Formula & Space group & Case & Theory & Result & expt. \\
\hline
beta-gallium nitride & - & - & LDA & formation energy -0.81 eV per atom & GaN (P63mc): formation enthalpy = -160 kJ/mol (298 K, thermochemical tables) \\
ordered KBr$_{0.25}$Cl$_{0.75}$ & Pm$\bar{3}$m, no. 221 & - & GGA-PBEsol & volume 31.7 Å3/atom & - \\
Ag1 W2 & Fmmm, no. 69 & (001) face, 13.9 Å thick layer & r2SCAN+rVV10 & electronic DOS in a window of about ±0.2 eV centered on the Fermi energy 0.767 states/eV per atom & - \\
Li1 Na1 Sb2 Se4 & Cm, no. 8 & - & GGA-PBEsol & formation energy -0.62 eV per atom & - \\